Task: estimate the rev-vdW-DF2 result for Co2TlS2 (No. 139).
Answer: electronic density of states near the Fermi level (within about 0.2 eV) 0.693 states/eV per atom, spin polarization P close to the Fermi level 24.48 % and maximum site-projected spin moment 0.754 μB
As measured, it has an ordered moment of 0.82 μB (for Co, saturated moment per Co).

Q: What does LDA+SOC give for D022 VAl3 (remark: doubtful)?
A: The electronic density of states near the Fermi level (within about 0.2 eV) is 0.219 states/eV per atom.

Task: estimate the PBE result for Pt2NiIn (No. 12).
Answer: electronic density of states near the Fermi level (within about 0.2 eV) 0.723 states/eV per atom and mean magnitude of the group velocity on the Fermi surface 4.093 10⁵ m/s

Task: estimate the AM05 result for Ge2Sc2Te5 (No. 160) (remark: doubtful).
Answer: electronic density of states near the Fermi level (within about 0.2 eV) 0.208 states/eV per atom

Q: What does PBE give for PtCoGeSi (No. 26)?
A: The electronic density of states near the Fermi level (within about 0.2 eV) is 0.246 states/eV per atom.

Q: What does PBE give for Hg2AsF (No. 160) (pressure: 4 GPa)?
A: The electronic density of states near the Fermi level (within about 0.2 eV) is 0.198 states/eV per atom and the mean magnitude of the group velocity on the Fermi surface is 5.136 10⁵ m/s.

Q: What does LDA give for antiperovskite La3AlC (+2.4% [110]/[001] shear strain)?
A: The electronic density of states near the Fermi level (within about 0.2 eV) is 0.737 states/eV per atom, the strain-induced change in total energy is 1.677 meV per atom and the shearing stress is 0.823 GPa.

Q: What does r2SCAN give for CaTiAsBr (No. 25)?
A: The electronic density of states near the Fermi level (within about 0.2 eV) is 0.347 states/eV per atom, the mean magnitude of the group velocity on the Fermi surface is 4.059 10⁵ m/s, the spin polarization P close to the Fermi level is 88.24 % and the maximum site-projected spin moment is 1.587 μB.

Q: What does PBEsol give for a free-standing 2D crystal of VSSe (both in-plane lattice constants changed by +0.5%)?
A: The electronic density of states near the Fermi level (within about 0.2 eV) is 0.667 states/eV per atom, the spin polarization P close to the Fermi level is -8.20 %, the maximum site-projected spin moment is 0.314 μB, the strain-induced change in total energy is 0.422 meV per atom and the average in-plane stress (tensile positive) is 0.515 N/m.

Q: What does LDA give for Hf2Si3C4Ge (R3m) (+3% biaxial strain in the (0001) plane)?
A: The electronic density of states near the Fermi level (within about 0.2 eV) is 0.166 states/eV per atom.

Q: What does r2SCAN+rVV10 give for MnNi2Zn (No. 47) (+1.5% [010]/[100] shear strain)?
A: The electronic density of states near the Fermi level (within about 0.2 eV) is 0.358 states/eV per atom, the mean magnitude of the group velocity on the Fermi surface is 5.792 10⁵ m/s, the spin polarization P close to the Fermi level is -0.53 % and the maximum site-projected spin moment is 3.726 μB.

Q: What does TPSS give for TiVC2 (R-3m) (+2% biaxial strain in the (11-20) plane)?
A: The electronic density of states near the Fermi level (within about 0.2 eV) is 0.439 states/eV per atom and the mean magnitude of the group velocity on the Fermi surface is 3.923 10⁵ m/s.

Q: What does PBE give for ReSb4 (No. 2) (biaxially strained by -0.5% in the (100) plane)?
A: The electronic density of states near the Fermi level (within about 0.2 eV) is 0.344 states/eV per atom.

Task: estimate the PBEsol result for GdB6 (No. 221) (remark: doubtful).
Answer: electronic density of states near the Fermi level (within about 0.2 eV) 0.260 states/eV per atom and spin polarization P close to the Fermi level -65.89 %

Q: What does PBE give for CaZrPd4As2 (No. 166) (pressure: 2 GPa)?
A: The electronic density of states near the Fermi level (within about 0.2 eV) is 0.146 states/eV per atom.

Q: What does PBE give for AuZr2 (No. 139) (remark: doubtful)?
A: The electronic density of states near the Fermi level (within about 0.2 eV) is 0.523 states/eV per atom and the mean magnitude of the group velocity on the Fermi surface is 4.212 10⁵ m/s.

Q: What does PBEsol give for SrAl2PbO6 (P4/mmm) (at 2 GPa)?
A: The electronic density of states near the Fermi level (within about 0.2 eV) is 0.530 states/eV per atom.

Q: What does PBE give for ordered Ga0.5Al0.5Bi (No. 156) (-4.5% uniaxial deformation along [0001], cell otherwise fixed)?
A: The electronic density of states near the Fermi level (within about 0.2 eV) is 0.056 states/eV per atom, the strain-induced change in total energy is 18.02 meV per atom and the uniaxial stress (+ tensile, − compressive) is -3.950 GPa.

Task: estimate the PBEsol result for ordered Zr0.8Ti0.2N (No. 12) (biaxially strained by -1.5% in the (001) plane).
Answer: electronic density of states near the Fermi level (within about 0.2 eV) 0.359 states/eV per atom

Task: estimate the optB88-vdW result for In2GaSe2S2 (No. 156).
Answer: electronic density of states near the Fermi level (within about 0.2 eV) 0.432 states/eV per atom

Q: What does PBEsol give for Ni3Sn2Bi2 (No. 12) (biaxially strained by +1.5% in the (001) plane, cell otherwise fixed)?
A: The electronic density of states near the Fermi level (within about 0.2 eV) is 0.482 states/eV per atom, the strain-induced change in total energy is 5.446 meV per atom and the average in-plane normal stress (+ tensile, − compressive) is 3.043 GPa.

Task: estimate the PBE result for Ta2AuMg (No. 47).
Answer: electronic density of states near the Fermi level (within about 0.2 eV) 0.929 states/eV per atom and mean magnitude of the group velocity on the Fermi surface 3.338 10⁵ m/s

Q: What does PBE+SOC give for a sheet of Pt2SeTe?
A: The electronic density of states near the Fermi level (within about 0.2 eV) is 0.557 states/eV per atom.

Task: estimate the PBE result for LiPtAuGa (No. 216).
Answer: electronic density of states near the Fermi level (within about 0.2 eV) 0.339 states/eV per atom and mean magnitude of the group velocity on the Fermi surface 9.805 10⁵ m/s

Task: estimate the r2SCAN+D3(BJ) result for ZnSnN2 (No. 187).
Answer: electronic density of states near the Fermi level (within about 0.2 eV) 0.230 states/eV per atom and mean magnitude of the group velocity on the Fermi surface 2.975 10⁵ m/s

Task: estimate the PBE+U result for Ni2OTe (No. 11).
Answer: electronic density of states near the Fermi level (within about 0.2 eV) 0.273 states/eV per atom, spin polarization P close to the Fermi level 70.15 % and maximum site-projected spin moment 1.635 μB

Q: What does r2SCAN give for a free-standing 2D crystal of Zr2VWSe8 (remark: not the ground state)?
A: The electronic density of states near the Fermi level (within about 0.2 eV) is 0.459 states/eV per atom and the spin polarization P close to the Fermi level is 40.56 %.

Task: estimate the LDA result for Ni3Ru (R-3m).
Answer: electronic density of states near the Fermi level (within about 0.2 eV) 1.759 states/eV per atom, mean magnitude of the group velocity on the Fermi surface 2.303 10⁵ m/s, spin polarization P close to the Fermi level -31.76 % and maximum site-projected spin moment 0.467 μB

Q: What does PBE give for PtRu2Ni (No. 187)?
A: The electronic density of states near the Fermi level (within about 0.2 eV) is 1.345 states/eV per atom, the mean magnitude of the group velocity on the Fermi surface is 2.949 10⁵ m/s, the directionally averaged bare plasma frequency is 5.612 eV, the unscreened plasma energy in the basal plane is 5.941 eV, the c-axis unscreened plasma energy is 4.888 eV and the ⟨ρλ⟩ (orientational average) is 6.767 10⁻¹⁶ Ω m².

Task: estimate the PBEsol result for Re3Co5 (Pmm2).
Answer: electronic density of states near the Fermi level (within about 0.2 eV) 1.012 states/eV per atom, spin polarization P close to the Fermi level -21.88 % and maximum site-projected spin moment 1.311 μB

Task: estimate the PBE result for PtBi2 (No. 164) (C2/m starting geometry).
Answer: electronic density of states near the Fermi level (within about 0.2 eV) 0.640 states/eV per atom and total-energy difference E − E_Pa-3 43.35 meV per atom

Q: What does LDA give for Zr2CP (No. 123)?
A: The electronic density of states near the Fermi level (within about 0.2 eV) is 0.326 states/eV per atom, the mean magnitude of the group velocity on the Fermi surface is 7.001 10⁵ m/s, the Voigt–Reuss–Hill shear modulus is 126.3 GPa, the aggregate Young's modulus Y (VRH) is 309.7 GPa, the elastic stiffness constant C11 is 347.4 GPa and the elastic stiffness constant C12 is 152.9 GPa.